* Nb2PtNi3 [Pmm2]: r²SCAN density 11.28 g/cm³, mean distance to the nearest neighbour 2.579 Å, lattice constant a 2.799 Å, lattice constant b 3.617 Å, lattice constant c 8.098 Å, mean distance from the Ni site to its 12 nearest neighbours 2.668 Å
* orthorhombic Y2GaAl4Si [Amm2], under biaxial strain of -1.5% in the (001) plane: GGA-PBEsol (remark: doubtful) energy relative to the unstrained cell 2.087 meV/atom
* MoCu3Al6 [P3m1]: r²SCAN volume 15.2 Å³ per atom
* monoclinic ordered Al1.5Ga0.5Se3 [Cm], under biaxial strain of +1.5% in the (001) plane: GLLB-SC (remark: doubtful) electron effective mass 0.35 electron masses
* monoclinic Na2BiFeO4 [P2/m], lattice fixed to that of Na2TlFeO4: HSE calculated band gap 1.78 eV
* orthorhombic MoNi3 [Pmmn]: GGA-PBEsol lattice constant a 4.180 Å, lattice constant b 4.966 Å, lattice constant c 4.406 Å, density 9.879 g/cm³, mean distance to the nearest neighbour 2.476 Å; vs lab value: a = 4.228, b = 5.064, c = 4.448 Å (diffraction, on the paper's own axes)
* hexagonal TlHF2 [P63/mmc]: SevenNet-0 (machine-learned potential) elastic constant C44 1.98 GPa, Poisson's ratio (Hill average) 0.410, longitudinal speed of sound in a polycrystal 2.225 km/s, transverse speed of sound in a polycrystal 0.869 km/s, elastic Debye temperature 108.1 K
* orthorhombic MoCoSi [Pnma]: r²SCAN density of states within about 0.4 eV of the Fermi level 0.773 states/eV per atom
* hexagonal ScHf3C2Te2 [P-6m2]: r²SCAN density of states within about 0.4 eV of the Fermi level 0.304 states/eV per atom, energy relative to the P3m1 order -0.767 meV/atom
* cubic Ba2IrZnS6 [Fm-3m]: r²SCAN volume 22.3 Å³ per atom
* tetragonal Au4Ge [I4/m]: HSE elastic constant C33 137.7 GPa, elastic constant C44 27.25 GPa, Poisson's ratio (Hill average) 0.427, longitudinal speed of sound in a polycrystal 3.083 km/s, transverse speed of sound in a polycrystal 1.100 km/s, elastic Debye temperature 142.9 K
* tetragonal Ti3Pd5 [P4/mmm], uniaxially strained by -2.4% along [100]: HSE calculated band gap 0.00 eV